Computed values

HSE03 gives CaSc2ZrO6 (R3, #146) (under 5 GPa pressure) a calculated E_gap of 5.91 eV. HSE12 gives InB4N3As2 (R3m, #160) a calculated E_gap of 0.00 eV. HSE06 predicts that ordered Ta0.8Nb0.2 (R-3m, #166) has a calculated E_gap of 0.00 eV. r²SCAN predicts that Ge3S5Se (Cm) has a calculated E_gap of 0.51 eV. r2SCAN+D3(BJ) gives Sb2SSe2 (C2/m, #12) a calculated E_gap of 0.15 eV. In the lab, Sb2SSe2 (alloy, Pnma) shows a band gap of 1.25 eV (nanostructure, optical absorption). PBEsol gives La8AgAuAl2 (I4/mmm, #139) (shear strain of +4.5% between the [100] and [001] directions) a calculated E_gap of 0.00 eV. PBEsol gives Mn3ZnS2Te2 (Pm) a calculated E_gap of 0.39 eV. HSE06+D3 gives PdSe2Br6 (P-1, #2) (under 3 GPa pressure) (remark: doubtful: it relaxed to a cell whose proportions differ from the given one's by over 8%) a calculated E_gap of 2.10 eV. DD-PBE0 gives RbO4Cl (I-42m, #121) (in the unit cell of KO4Cl) a calculated E_gap of 10.95 eV. HSE06 predicts that ordered Mg0.75Zn0.25O (Pm-3m, #221) ([111] axis strained uniaxially by -3%) has a calculated E_gap of 4.28 eV. optB88-vdW predicts that ZrMoNbN3 (P3m1, #156) has a calculated E_gap of 0.00 eV. HSE06 gives K2AgIrCl6 (P-3m1, #164) ([1-100] axis strained uniaxially by -0.5%) a calculated E_gap of 3.47 eV. HSE06 gives HgSbOSe (C2, #5) a calculated E_gap of 1.37 eV. revPBE0 predicts that TiPdGe (F-43m) has a calculated E_gap of 1.65 eV. HSE06 predicts that MoP2 (Cmc21) (+2.25% shear strain between [001] and [010]) has a calculated E_gap of 0.00 eV. Experiment gives unstrained MoP2 (orthorhombic Cmc21) a band gap of 0 eV (metallic, no gap). HSE12 gives rock-salt cadmium selenide a calculated E_gap of 0.61 eV. Measurements on CdSe (P63mc) find a band gap of 1.74 eV (300 K).